crystal  symmetry  case  method  remark  calculated bandgap [eV]  lab value
MnZn6O8  Fm-3m  -  PBE0  -  4.09  -
Co3Fe  C2/m  -  PBE  -  0.00  -
4H-silicon carbide  -  +2.4% biaxial strain in the (0001) plane  PBE0@PBE  -  3.66  unstrained SiC (4H, P63mc): band gap = 3.26 eV (below 5 K)
GeSc2Se2Te2  I-4m2  +3% uniaxial strain along [100]  PBEsol  doubtful: the gap is so narrow that the bands may be crossed or inverted  0.14  -
Na3ScF6  P21/c  -1% biaxial strain in the (001) plane  PBEsol  -  7.00  -
Ga2TeSe  P3m1  -  vdW-DF-cx  -  0.46  GaTe0.5Se0.5 (alloy, monoclinic, C2/m): band gap = 1.8 eV (nanostructure, photoluminescence)
Ge9Si5  R3m  +0.8% biaxial strain in the (0001) plane  GFN1-xTB (tight binding)  -  0.27  -
bismuth tetroxide  P42/mnm  at 4 GPa  PBEsol  -  0.00  BiO2 (monoclinic, C2/c) at ambient pressure: optical gap = 2.0 eV (powder, UV-Vis diffuse reflectance)
chromium(III) telluride  P-31c  -  HSEsol  -  0.00  -
Sc3AlN4  P-6m2  -  HSEsol  -  2.08  -
Ti2LuLaO6  I-42m  -  r2SCAN  -  0.00  -
strontium hafnate  Imma  -  HSE06@PBE  -  5.75  SrHfO3 (cubic perovskite, Pm-3m): band gap = 6.1 eV
Sc2Y3BN6  P3m1  -  HSE06  -  1.11  -
MoW3S8  Imm2  -3% biaxial strain in the (010) plane  HSE06  -  1.45  Mo0.25W0.75S2 (alloy, P63/mmc): band gap = 2.27 eV (1 layer, 300 K, scanning tunnelling spectroscopy)
SnTiBa2O6  P4/mmm  -2.4% biaxial strain in the (100) plane, other dimensions held  HSE06  -  3.39  -
molybdenum monocarbide  P3m1  -  LDA  -  0.00  MoC (phase not stated): band gap = 0 eV (a metal, no gap)